Simulation summary

crystal  symmetry  case  observed  method  volume per atom [Å³ per atom]
wurtzite BeO  P63mc  -1.5% uniaxial strain along [0001]  unstrained BeO (P63mc): volume 6.90 Å³/atom (diffraction)  r2SCAN  6.8
Ag5Al  P4/mmm  -  -  HSE06  17.3
hexagonal tungsten carbide  #187  -  volume 10.38 Å³/atom (300 K, diffraction)  r2SCAN+SOC  10.4
Sr2PdO4  #65  -  -  SevenNet-l3i5 (machine-learned potential)  17.3